DFT results

## InGaSe2 [R-3m]
PET-OMAD-S (machine-learned potential) results
polycrystalline shear modulus in the Voigt-Reuss-Hill approximation: 20.80 GPa
Young's modulus E in the Hill approximation: 54.93 GPa
C11: 79.97 GPa
C12: 37.39 GPa
C13: 38.55 GPa
C33: 71.29 GPa

## Hf3NbN4 [Pmmm]
DFT-PBEsol results
Θ_D (elastic): 536.2 K

## Mg2BaN2 [P-3m1], pressure: 9 GPa
DFT (r2SCAN) results
volume change: -7.820 %

## ZrMgTeO6 [P312], +3% equibiaxial strain in (11-20), other strain components zero
DFT (r2SCAN) results
strain energy per atom: 15.74 meV/atom
average in-plane stress (tensile positive): 6.245 GPa

## Li2BaTiO4 [I-42m]
rigid-ion Morse (force field) results
volume per atom: 13.4 Å³ per atom

## Na4H2O2BrCl [Pm]
DFT (LDA) results
computed bandgap: 3.35 eV

## α-quartz SiO2
PET-OMat-S (machine-learned potential) results
average lattice thermal conductivity at 300 K: 5.712 W/(m K)
lattice thermal conductivity perpendicular to the c axis at 300 K: 4.514 W/(m K)
κ_ph ∥ c at 300 K: 8.110 W/(m K)
directionally averaged lattice thermal conductivity at 300 K without isotope scattering: 5.725 W/(m K)
lab value: thermal conductivity = 9 W/(m K) (quartz), thermal conductivity = 6.2 W/(m K) (in the basal plane, at room temperature, by beam-offset frequency-domain thermoreflectance, on a single crystal), thermal conductivity = 12.6 W/(m K) (quartz, single crystal, along c, 298 K)

## Rb3Ag3Sb2 [R-3m]
PET-MAD-S 1.6 (machine-learned potential) results
volume per atom: 34.0 Å³ per atom

## fluorite-type SrCl2 [Fm-3m]
HSE06+BSE results
binding energy E_bind of the lowest momentum-direct exciton: 0.775 eV
n at 589 nm including e–h interaction: 1.862
lab value: refractive index = 1.65 (at 589 nm)

## AlCuSTe [Cc], ε_biax = +2% in the (001) plane
DFT-PBEsol results
strain energy per atom: 4.087 meV/atom
average in-plane stress (tensile positive): 1.463 GPa

## TaHf2CN2 [I4mm]
DFT-PBEsol results
ρλ along the c-axis: 22.16 10⁻¹⁶ Ω m²

## HgPbS2 [P3m1]
HSE12 results
electron effective mass m*: 0.21 mₑ

## Pt2SrBaO6 [Amm2]
DFT-PBEsol results
electron effective mass m*: 1.53 mₑ

## Sc3AlO6 [R3]
DFT (r2SCAN) results
low-frequency dielectric constant: 17.0

## TiSe [Pnma]
optB86b-vdW results
N(E) within ~0.4 eV of E_F: 0.641 states/eV per atom

## TiZrC [C2/m]
DFT-PBEsol results
volume per atom: 14.8 Å³ per atom

## In2GaBP4 [Pm]
PET-OMat-S+D3(BJ) (machine-learned potential) results
maximum zone-centre vibrational frequency of the computational cell: 663.9 cm-1

## InScN2 [R3m], +0.75% uniaxial strain parallel to [0001]
evGW@r2SCAN results
computed bandgap: 2.28 eV

## HgCd2MgS4 [I-42m], ε_biax = +0.5% in the (001) plane
PET-OMat-S (machine-learned potential) results
volume per atom: 25.6 Å³ per atom

## ScMo2Al4 [I4/mmm]
SevenNet-0 (machine-learned potential) results
C44: 28.05 GPa
Voigt-Reuss-Hill Poisson ratio ν_VRH: 0.384
speed of sound (longitudinal, polycrystalline): 5.972 km/s
polycrystalline transverse sound velocity: 2.589 km/s
Θ_D (elastic): 340.3 K

## Pb2SnTa3Se6 [P-62m]
DFT-PBEsol results
compression modulus: 65 GPa

## CdCaPH [P63mc]
PBEsol+D3(BJ)-ATM results
C13: 35.69 GPa
C33: 88.18 GPa
C44: 45.68 GPa
Voigt-Reuss-Hill Poisson ratio ν_VRH: 0.225
speed of sound (longitudinal, polycrystalline): 5.179 km/s
polycrystalline transverse sound velocity: 3.084 km/s

## Ir2CoScB2 [Cccm], ε_biax = -1% in the (010) plane
HSE03 results
volume per atom: 11.8 Å³ per atom

## CdNbIr2 [P4/mmm]
DFT (r2SCAN) results
N(E) within ~0.2 eV of E_F: 0.621 states/eV per atom
average band velocity magnitude at E_F: 5.765 10⁵ m/s

## CaSr2Ba3F6 [C2/m]
hybrid DFT (HSE06) results
energy of mixing ΔE_mix (reference states: BaCaF2 and BaSrF2, both in space group R-3m): 1.238 meV/atom

## SnPb5S6 [P-3m1]
hybrid DFT (HSE06) results
computed lowest direct bandgap: 0.625 eV

## PbTi2SnO6 [Amm2]
DFT-PBEsol results
remark: doubtful
ε_∞ (isotropic average): 6.716
polarization-averaged long-wavelength refractive index: 2.591

## RuIrNi2Al4 [Pmm2]
MACE-MPA-0 (machine-learned potential) results
min. optical phonon freq. at Γ (imag. as negative): 98.16 cm-1

## NiCrBaAs2 [I-4m2], ε_biax = +3.6% in the (100) plane
PBEsol+SOC results
computed bandgap: 0.00 eV

## cubic GaSb
DFT-PBEsol results
average lattice thermal conductivity at 300 K: 32.05 W/(m K)
directionally averaged lattice thermal conductivity at 300 K without isotope scattering: 32.91 W/(m K)
lab value: thermal conductivity = 33 W/(m K) (zincblende, 298 K)

## NbTiGe [P-62m]
optB88-vdW results
volume per atom: 16.7 Å³ per atom

## WPtSn2S3Se5 [Pm]
r2SCAN+rVV10 results
remark: doubtful: it relaxed to a cell whose proportions differ from the given one's by over 8%
N(E) within ~0.4 eV of E_F: 0.245 states/eV per atom
polycrystalline shear modulus in the Voigt-Reuss-Hill approximation: 16.25 GPa
Young's modulus E in the Hill approximation: 41.82 GPa
maximum zone-centre vibrational frequency of the computational cell: 394.2 cm-1
energy of mixing ΔE_mix (reference states: Sn2Pt2S3Se5 and Sn2W2S3Se5, both in space group Pm): 78.49 meV/atom
Voigt-Reuss-Hill Poisson ratio ν_VRH: 0.287